How well do first-principles methods describe Ca3ZnMnO6 (R-3c)?

Lattice constant c: calculated: PBE+U 10.73 Å | lab: 10.623 Å (25 K, neutron powder diffraction)
Lattice constant a: calculated: PBE+U 9.213 Å | lab: 9.133 Å (25 K, neutron powder diffraction)
Néel temperature: calculated: r²SCAN+U 16 K | lab: 25 K (by susceptibility and heat capacity, on a polycrystal)
Magnon bandwidth: calculated: r²SCAN+U 4.6 meV | lab: 5 meV (highest magnon energy, roughly, at 5 K, by inelastic neutron scattering, on a powder)
Curie-Weiss temperature: calculated: r²SCAN+U -20 K | lab: -47 K (from a Curie–Weiss fit)